With HSEsol, we obtain for orthorhombic Al$_{5}$As$_{3}$P$_{2}$ (space group Imm2, No. 44) a calculated E$_{gap}$ of 2.0 eV.

With DFT (r2SCAN), we obtain for Ruddlesden-Popper Sr2TiO4 (space group I4/mmm) (+1.5% biaxial strain in the (100) plane, other dimensions held) (remark: doubtful) a minimum optical phonon frequency ω$_{min}$ at the Γ point (imaginary modes negative) of 55.86 cm^-1.

With DFT (r2SCAN), we obtain for monoclinic CuIn$_{2}$Sn (space group Pm, No. 6) an electronic density of states near the Fermi level (within about 0.2 eV) of 0.328 states/eV per atom and an avg. Fermi velocity v$_{F}$ of 9.581 10⁵ m/s.

Calculations on rock-salt zirconium nitride (space group Fm$\bar{3}$m, No. 225) (+2.4% (001) biaxial strain, out-of-plane dimension fixed) with rSCAN yield an electronic density of states near the Fermi level (within about 0.2 eV) of 0.340 states/eV per atom, an avg. Fermi velocity v$_{F}$ of 9.967 10⁵ m/s, an E(ε) − E(0) of 25.92 meV per atom and an average in-plane stress (tensile positive) of 13.81 GPa.

Calculations on B2 RuTi with rev-vdW-DF2 yield a volume per atom of 14 Å³ per atom. Measurements on it find a volume of 14.42 Å³/atom (diffraction).

With MACE-MPA-0 (machine-learned potential), we obtain for monoclinic AgCo$_{2}$Cu$_{3}$ (space group Pm, No. 6) an enthalpy of formation of 0.2 eV/atom.

Calculations on monoclinic AlN$_{6}$Sc$_{2}$Y$_{3}$ (space group P2/m, No. 10) with SevenNet-l3i5 (machine-learned potential) yield a bulk modulus of 169 GPa.

Calculations on LiBiTe2 (space group R-3m) with DFT (r2SCAN) yield a calculated minimum direct band gap of 1.469 eV.

With DFT (r2SCAN), we obtain for cubic BaBiFeO$_{6}$Pb (space group F$\bar{4}$3m, No. 216) (ferromagnetic configuration) a calculated E$_{gap}$ of 0.0 eV.

With GLLB-SC, we obtain for WMoS2Se2 (space group Pm) (-1.5% biaxial strain in the (001) plane) (remark: doubtful) a conduction-band effective mass of 0.52 mₑ.

Calculations on trigonal Al$_{3}$As$_{5}$Ga$_{3}$P (space group P3m1, No. 156) with DFT (PBE) yield a harmonic average of the effective mass of holes over crystal directions of 0.145 mₑ.

With DFT (PBEsol), we obtain for GaB4P5 (space group Cm) (-1.2% biaxial strain in the (001) plane) a first-shell P bond distance (max.) of 1.990 Å and a strain component in the direction normal to (001) of 0.525 %.

Calculations on ScAlB2N4 (space group Pm) with MACE-MPA-0 (machine-learned potential) yield a volume per atom of 9 Å³ per atom.

With DFT (PBEsol), we obtain for trigonal GaInSb$_{2}$ (space group P3m1, No. 156) (-3% strain applied along the [0001] axis) an E(ε) − E(0) of 7.849 meV per atom and an applied uniaxial stress (σ > 0 for tension) of -2.572 GPa.

Calculations on orthorhombic Ge$_{2}$NiPt (space group Pmc2$_{1}$, No. 26) with DFT (PBE) yield an electronic density of states near the Fermi level (within about 0.2 eV) of 0.305 states/eV per atom.

With DFT (LDA), we obtain for Al2SeS (space group P-6m2) a conduction-band effective mass of 0.48 mₑ.